Calculated properties

tetragonal cesium sodium lanthanum chloride (P4/mmm), at 6 GPa by PBEsol -> atomic volume 27 Å³/atom
rhombohedral BeGeAs2 (R3m) by MACE-MPA-0 (machine-learned potential) -> atomic volume 20 Å³/atom
Ba2BiNbO6 (P4/mmm) by PBE -> atomic volume 16 Å³/atom
WC-type niobium(III) nitride (P-6m2), +0.75% biaxial strain in the (0001) plane by SCAN -> atomic volume 11 Å³/atom; vs expt.: unstrained NbN (P-6m2): volume 10.44 Å³/atom (diffraction)
β-Ge3N4 (P63/m), +0.5% uniaxial strain along [1-100] by PET-MAD-S 1.6+D3(BJ) (machine-learned potential) -> atomic volume 12 Å³/atom
ZrSiO4 (I41/amd), +1.5% biaxial strain in the (100) plane by r2SCAN -> atomic volume 11 Å³/atom; vs expt.: unstrained ZrSiO4 (I41/amd): volume 10.88 Å³/atom (diffraction)
trigonal AlGa2In3N6 (P3m1) by r2SCAN -> atomic volume 13 Å³/atom
trigonal La2Au2GeIn (P3m1) by r2SCAN -> atomic volume 25 Å³/atom